Calculations on cristobalite-type aluminum orthophosphate (I-4, #82) with BLYP yield a conduction-band effective mass of 0.57 m₀.

Calculations on CSi3 (Pmma) with DFT (PBE) yield a volume per atom of 15.8 Å3/atom.

With DFT (PBEsol), we obtain for indium(III) nitride (biaxially strained by +3% in the (0001) plane, cell otherwise fixed) (remark: without LO-TO splitting) a highest phonon wavenumber at q = 0 (without LO–TO splitting) of 519 cm⁻¹. When InN (F-43m) is measured, the highest zone-centre phonon is 457 cm⁻¹ (film, Raman scattering).

With PET-OMat-S (machine-learned potential), we obtain for titanium monosilicide (Cmmm, #65) a volume per atom of 14.6 Å3/atom.

With r2SCAN meta-GGA, we obtain for HfSiO4 (P-421m) a m<sub>h</sub>* (harmonic average over directions) of 2.142 m₀.

With DFT (PBEsol), we obtain for HfSrSb<sub>2</sub>S<sub>2</sub> (P4mm, #99) a lowest zone-center optical phonon frequency (negative if imaginary) of -97.69 cm⁻¹.

With PET-OMat-S (machine-learned potential), we obtain for NiMnP (P-62m, #189) (biaxially strained by +2.4% in the (10-10) plane, cell otherwise fixed) an energy relative to the unstrained structure of 11.78 meV per atom and a direction-averaged in-plane stress σ<sub>ip</sub> (positive for tension) of 6.378 GPa.

With r2SCAN meta-GGA, we obtain for PtRhMo<sub>2</sub> (Pmm2, #25) ((100) in-plane biaxial strain of +0.8%) a density of electronic states g(E) within roughly 0.2 eV on either side of the Fermi level of 0.857 states/eV per atom.

Calculations on a 2D sheet of gallium(II) selenide (biaxially strained in plane by +0.75%) with DFT (PBEsol) yield an electron affinity χ of 3.88 eV.

With PET-OMAD-S (machine-learned potential), we obtain for zinc-blende GaN (F-43m) (+3% biaxial strain in the (110) plane) an energy relative to the unstrained structure of 23.36 meV per atom and a direction-averaged in-plane stress σ<sub>ip</sub> (positive for tension) of 10.60 GPa.

With DFT (PBEsol), we obtain for GaInAu<sub>2</sub>O<sub>4</sub> (C2/m, #12) (-3% [001] uniaxial strain) a density of electronic states g(E) within roughly 0.2 eV on either side of the Fermi level of 0.125 states/eV per atom, an energy relative to the unstrained structure of 6.121 meV per atom and an applied uniaxial stress (σ > 0 for tension) of -4.746 GPa.

Calculations on TiSSe (P3m1, #156) (lattice parameters set to HfSSe values) with DFT-LDA (remark: doubtful: the gap is so narrow that the bands may be crossed or inverted) yield a computed band gap of 0.03 eV.

With PBE+SOC, we obtain for cubic germanium monotelluride a volume per atom of 28.0 Å3/atom. Measurements on it find a volume of 26.81 Å³/atom (diffraction).

With PET-OMAD-S (machine-learned potential), we obtain for Al<sub>3</sub>PAs<sub>2</sub> (Cc, #9) a ΔH<sub>f</sub> of -0.48 eV/atom.

With PET-OMAD-S+D3(BJ) (machine-learned potential), we obtain for ScMgKN<sub>2</sub> (P-4m2, #115) (+0.8% [001] uniaxial strain) a lowest zone-center optical phonon frequency (negative if imaginary) of 51.18 cm⁻¹.

Calculations on Sn5C3 (P-43m) with MACE-MPA-0 (machine-learned potential) yield a hardness (Vickers, empirical estimate) of 4.724 GPa, an isotropic aggregate V<sub>P</sub> of 4.750 km/s, a v<sub>t</sub> (polycrystal) of 2.208 km/s and a Θ<sub>D</sub> (elastic) of 271.1 K.